Computed values

| compound | space group | case | expt. | theory | remark | result |
|---|---|---|---|---|---|---|
| HfZrNi2Si4 | Pm | +1.5% equibiaxial strain in (001) | - | DFT-PBEsol | - | lattice constant a 5.226 Å; lattice constant b 3.901 Å; lattice constant c 5.533 Å; density 7.352 g/cm³; mean distance to the nearest neighbour 2.454 Å; shortest distance from Si to its first shell of neighbours 2.350 Å |
| rhombohedral BaTiO3 | R3m | +2% uniaxial strain along [0001] | unstrained BaTiO3 (P4mm): band gap = 3.4 eV (bulk) | DFT-PBE | - | calculated band gap 2.7 eV |
| Sb2S3 | C2/m | +3% biaxial strain in the (001) plane, other dimensions held | - | PBE+D3(BJ) | - | mean distance to the nearest neighbour 2.514 Å; shortest distance from Sb to its first shell of neighbours 2.483 Å; longest distance from Sb to its first shell of neighbours 2.858 Å |
| LaZrNO2 | Pmma | - | - | DFT-PBEsol | without LO-TO splitting | top optical phonon 886 cm⁻¹ |
| GaAs | - | -0.75% equibiaxial strain in (110) | unstrained GaAs (F-43m): volume = 22.59 Å³/atom (diffraction) | DFT-PBE | - | volume 23 Å³ per atom |
| Ru4Pt2NiAl7 | P4mm | 6 GPa | - | PET-MAD-S 1.6 (machine-learned potential) | - | volume 13 Å³ per atom |
| V4TaC5 | I4/mmm | - | - | MACE-MPA-0 (machine-learned potential) | - | shear modulus (Hill average) 194.1 GPa; Young's modulus (Hill average) 485.0 GPa; elastic constant C11 585.4 GPa; elastic constant C12 258.2 GPa; elastic constant C13 136.1 GPa; elastic constant C33 672.2 GPa |
| IrNi3SiGe3 | Pm | - | - | DFT-r2SCAN | - | energy of formation -0.4 eV per atom |
| MnAuP | P-62m | - | - | SCAN | - | density of states within about 0.2 eV of the Fermi level 0.582 states/eV per atom; spin polarisation near the Fermi level -21.77 %; largest spin moment on one atom 4.000 μB |
| MoWS2Se2 | P-6m2 | +0.75% equibiaxial strain in (0001) | - | PET-MAD-S 1.6+D3(BJ) (machine-learned potential) | - | volume 19 Å³ per atom |
| BN | F-43m | - | static permittivity = 7.1 (300 K, infrared reflectivity) | DFT-PBE | - | static permittivity 7 |
| cubic Cs3AlF6 | Fm-3m | +1% uniaxial strain along [111] | unstrained Cs3AlF6 (Fm-3m): volume = 20.26 Å³/atom (diffraction) | DFT-PBE | - | volume 21 Å³ per atom |
| GaAlNP | P-6m2 | - | - | WC | doubtful | density of states within about 0.2 eV of the Fermi level 0.083 states/eV per atom |
| PbI2 | - | two-dimensional crystal | - | DFT-PBE | - | calculated smallest direct gap 2.907 eV |
| Ga4PAs3 | Pmm2 | - | - | GFN1-xTB (tight binding) | - | bulk modulus 60 GPa |
| Ga5Al3Te8 | P3m1 | - | - | PBE+D3(BJ) | - | calculated smallest direct gap 0.867 eV |
| Al2BN3 | P3m1 | - | - | HSE06@PBE | - | calculated band gap 5.7 eV |
| In5PAs4 | I-4 | +2% (001) biaxial strain, out-of-plane dimension fixed | - | r2SCAN+D3(BJ)-ATM | - | energy relative to the unstrained cell 8.965 meV/atom; mean in-plane stress, positive in tension 2.490 GPa |
| InGa2Sb3 | Imm2 | - | - | PET-OMat-S (machine-learned potential) | - | energy of formation -0.1 eV per atom |
| SnGe5N8 | Pm | shear strain of +3.6% between the [001] and [010] directions | - | DFT (LDA) | - | calculated band gap 1.5 eV |
| SnGeSe4 | P2/m | +1% uniaxial strain along [001] | - | DFT (LDA) | doubtful | density of states within about 0.2 eV of the Fermi level 0.171 states/eV per atom |
| TiWO5 | Amm2 | +2.4% equibiaxial strain in (001) | - | vdW-DF-C09 | - | energy relative to the unstrained cell 24.59 meV/atom; mean in-plane stress, positive in tension 12.14 GPa |
| orthorhombic MgSiN2 | Pna21 | +0.8% biaxial strain in the (001) plane | - | mBJ | - | hole mass (harmonic mean over directions) 1.661 m_e |
| HfZrO4 | I-4m2 | - | - | GW (G0W0 from PBE) | - | calculated smallest direct gap 6.147 eV |